hybrid DFT (HSE06) predicts that calcium titanate-type magnesium aluminium oxide (remark: without LO-TO splitting) has a highest-frequency Γ mode without LO–TO splitting of 809 cm⁻¹. In experiments on MgAl2O4 (cubic spinel, Fd-3m), the highest zone-centre phonon is 768 cm⁻¹ (single crystal, confocal Raman).
DFT (r2SCAN) gives tetragonal barium dioxide (remark: without LO-TO splitting) a highest-frequency Γ mode without LO–TO splitting of 908 cm⁻¹. In the lab, BaO2 (I4/mmm) shows a highest zone-centre phonon of 843 cm⁻¹ (powder, Raman).
hybrid DFT (HSE06) predicts that M'-YTaO4 in P2/c (remark: without LO-TO splitting) has a highest-frequency Γ mode without LO–TO splitting of 827 cm⁻¹. Measurements on YTaO4 (P2/c) find a highest zone-centre phonon of 818 cm⁻¹ (M' (modified monoclinic), powder, Raman-active modes only, Raman spectroscopy).
DFT (r2SCAN) predicts that Mg2Hf5O12 in P-1 (remark: without LO-TO splitting) has a highest-frequency Γ mode without LO–TO splitting of 769 cm⁻¹.
hybrid DFT (HSE06) gives Ca2ErTaO6 in Pc (remark: without LO-TO splitting) a highest-frequency Γ mode without LO–TO splitting of 766 cm⁻¹.
DFT (r2SCAN) gives YSbO3 in P21/c (remark: without LO-TO splitting) a highest-frequency Γ mode without LO–TO splitting of 786 cm⁻¹.
DFT (r2SCAN) gives Li3BaCaPN4 in P21 (remark: without LO-TO splitting) a highest-frequency Γ mode without LO–TO splitting of 830 cm⁻¹.
DFT (r2SCAN) gives Pb2WO5 in C2/m (remark: without LO-TO splitting) a highest-frequency Γ mode without LO–TO splitting of 946 cm⁻¹. In the lab, Pb2WO5 (C2/m) shows a highest zone-centre phonon of 923 cm⁻¹ (powder, Raman and infrared spectroscopy).
hybrid DFT (HSE06) predicts that CF-type calcium monoaluminate (remark: without LO-TO splitting) has a highest-frequency Γ mode without LO–TO splitting of 800 cm⁻¹.
DFT (r2SCAN) gives Hf3GeO8 in P-43m (remark: without LO-TO splitting) a highest-frequency Γ mode without LO–TO splitting of 755 cm⁻¹.
DFT (r2SCAN) predicts that La(CO3)F in P-62c (remark: without LO-TO splitting) has a highest-frequency Γ mode without LO–TO splitting of 1568 cm⁻¹.
DFT (r2SCAN) predicts that RaHfN2 in Pna21 (remark: without LO-TO splitting) has a highest-frequency Γ mode without LO–TO splitting of 838 cm⁻¹.